Calculated properties

compound  space group  case  experiment  method  remark  result
lithium chromium oxide  Fd-3m, cubic  -  LiCrO2 (R-3m): ordered moment = 2.68 μB (for Cr, give or take 0.13)  r2SCAN  -  highest magnetic moment on any atom 2.38 μ_B; saturation magnetic polarisation J_s 0.00 T; E(lowest non-FM order) − E(FM) -63.4 meV per magnetic atom
cubic double perovskite AlO₆SbSr₂  -  -  -  r2SCAN  -  calculated direct gap E_g^dir 3.14 eV
AsCuFeO₅  C2/c, monoclinic  element: Fe  -  r²SCAN+U+V (U and V by linear response)  -  highest r2SCAN+U+V on-site magnetic moment 4.07 μ_B
CuO₆Pa₂  P2₁/c, monoclinic  -  -  r2SCAN  -  average volume per atom 12.5 Å³/atom
B₁₂Be₃C₂  R3m, rhombohedral  -  -  r2SCAN  -  average volume per atom 6.8 Å³/atom
strontium metatantalate  P-31m, trigonal  -  SrTa2O6 (Pnma): volume = 13.12 Å³/atom (diffraction)  HSE06  -  average volume per atom 14.5 Å³/atom
O₆ReSr₂Zr  I4/m, tetragonal  -  -  r2SCAN  -  net spin moment 0.00 μB per atom
Ba₂MgO₆Os  Fm-3m, cubic  -  -  r2SCAN  -  enthalpy of formation -2.46 eV atom⁻¹
BiCuF₆  R-3, rhombohedral  double counting: following, kelvin: 600  -  PBEsol+DMFT at 600 K, paramagnetic  -  DMFT spectral gap in the paramagnetic state 4.3 eV; largest persistent on-site moment along one axis in the paramagnetic DMFT solution 1.8 μ_B; largest DMFT instantaneous on-site magnetic moment (z component) 1.87 μ_B
Si7B6O23  Ima2  -  -  r2SCAN  -  average volume per atom 23.9 Å³/atom
Ce4Co3Ir7B4  R-3m  -  -  r2SCAN  -  net spin moment 0.05 μB per atom
BeO₃Si  Ibam, orthorhombic  -  -  G0W0 with the Bethe-Salpeter equation (from r²SCAN)  estimated for the indirect exciton, with the direct one at 8.53 eV  calculated optical gap E_opt from G_0W_0 plus the Bethe-Salpeter equation 8.34 eV